Crystal, Space group, System, Method, Remark, Result, measured
Sr2MnO4, I4/mmm, +2.4% biaxial strain in the (100) plane, r²SCAN-L, not the ground state, highest spin moment of any atom 2.617 μB, "unstrained Sr2MnO4 (K2NiF4 type, I4/mmm): ordered moment 2.42 μB (for Mn, along c, neutron diffraction)"
AuCu4Pd, "F-43m, No. 216", -, PET-OMat-S (machine-learned potential), -, volume per atom 13.4 A^3/atom, -
Cu2InAlOSe3, "P1, No. 1", -, r²SCAN, -, E_f -0.82 eV per atom, -
Ba2Rh2Si3Ge3, "C2, No. 5", -1.5% [001] uniaxial strain, PET-OMAD-S (machine-learned potential), -, strain-induced change in total energy 1.531 meV per atom; applied uniaxial stress (σ > 0 for tension) -1.683 GPa, -
CaZn4Se4Te, Imm2, +1.5% shear strain between [100] and [010], r²SCAN, -, "lowest optical-branch frequency at the BZ center (negative for an imaginary mode) 27.01 1/cm; ε_∞ (isotropic average) 6.107; n_avg (long-wavelength limit, mean over directions) 2.471", -
BaCa2Mg6Sb6, "P-31m, No. 162", -, GGA-PBEsol, -, volume per atom 29.2 A^3/atom, -
Ni3PtN, "Pm-3m, No. 221", -, GGA-PBEsol, -, density of electronic states g(E) within roughly 0.2 eV on either side of the Fermi level 1.415 states/eV per atom; modulus of rigidity (Hill average) 74.70 GPa; aggregate Young's modulus Y (VRH) 204.6 GPa; C11 396.3 GPa; C12 193.9 GPa; C44 60.86 GPa, -
LaHf2Cu3In6, C2/m, -, r²SCAN, without LO-TO splitting, maximum zone-center phonon frequency (no LO-TO splitting) 214 1/cm, -
Ta2WMo, F-43m, -, HSEsol, -, calculated VBM–CBM gap 0.00 eV, -
BaSr3Zn4In4, "Pm, No. 6", -, r²SCAN, -, volume per atom 27.4 A^3/atom, -
Pb2Sn2SeTe3, R-3m, -, MACE-MPA-0 (machine-learned potential), -, volume per atom 32.7 A^3/atom, -
Hf2Nb2N3, Imm2, -, GGA-PBEsol, -, bulk modulus K 262 GPa, -
LiCaZn4Ga2Al2, "C222, No. 21", -, r²SCAN, -, E_f -0.20 eV per atom, -
ordered Cd0.4Zn0.6O, "R3m, No. 160", -, r²SCAN, -, volume per atom 13.4 A^3/atom, -
Heusler TiRu2Sn, "Fm-3m, No. 225", -, r²SCAN, -, bulk modulus K 227 GPa, -
Na2SnGeCl6, "R3, No. 146", -, r²SCAN, -, θ_D from elastic constants 130.4 K, -
beta-MoGe2, I4/mmm, +1.6% uniaxial strain along [001], HSEsol, -, lowest optical-branch frequency at the BZ center (negative for an imaginary mode) 197.7 1/cm, -
HfSeH2, "I4mm, No. 107", -, PET-OMat-S (machine-learned potential), -, modulus of rigidity (Hill average) 67.32 GPa; aggregate Young's modulus Y (VRH) 160.0 GPa; C11 253.2 GPa; C12 8.29 GPa; C13 32.61 GPa; C33 137.0 GPa, -
Na2LiI3Br6, "C2/m, No. 12", -, AM05, -, highest phonon frequency at q = 0 for the cell used in the calculation 232.1 1/cm; mixing energy relative to NaIBr2 and LiIBr2 in the R-3m structure 0.138 meV per atom, -
KBC, "P6_3/mmc, No. 194", -, SevenNet-0 (machine-learned potential), doubtful: it relaxed to a cell whose proportions differ from the given one's by over 8%, bulk modulus K 112 GPa, -
ZrS, "P4/nmm, No. 129", +0.8% equibiaxial strain in (110), rev-vdW-DF2, doubtful, average v_F 4.721 10⁵ m/s, -
TiMo2TaSi4, "Pmm2, No. 25", -, HSE, -, bulk modulus K 196 GPa, -
RbCl2, "C2/m, No. 12", -, BEEF-vdW, -, volume per atom 38.2 A^3/atom, -
CdRhPdZn, "F-43m, No. 216", -, r²SCAN+rVV10, -, calculated VBM–CBM gap 0.00 eV, -
Bi2OS2, "P4/nmm, No. 129", +1% equibiaxial strain in (001), HSE06+D3, -, calculated VBM–CBM gap 1.26 eV, "unstrained Bi2OS2 (tetragonal layered, CeOBiS2 type, P4/nmm): band gap 0.99 eV (powder, diffuse reflectance)"
MgTiAuLi, "F-43m, No. 216", -, TM, -, calculated VBM–CBM gap 0.48 eV, -
Ga5N3As2, "R3m, No. 160", +2% equibiaxial strain in (10-10), r²SCAN+D3(BJ)-ATM, -, strain-induced change in total energy 8.729 meV per atom; direction-averaged in-plane stress σ_ip (positive for tension) 4.531 GPa, -
Ti2In, Cmcm, -, r²SCAN, -, volume per atom 18.4 A^3/atom, -
TiPtSi, F-43m, -, GLLB-SC, -, calculated VBM–CBM gap 1.48 eV, -
Y2Sc3In2N7, "R3m, No. 160", -4.5% equibiaxial strain in (0001), DD-PBE0, -, calculated E_g^dir 1.570 eV, -
gamma′-TaCo3, -, +2.4% equibiaxial strain in (111), LDA, without LO-TO splitting, maximum zone-center phonon frequency (no LO-TO splitting) 270 1/cm, -
Rb6Au4BrCl, "I4/mmm, No. 139", with the lattice vectors of Cs6Au4BrCl, evGW@r²SCAN, -, calculated E_g^dir 3.107 eV, -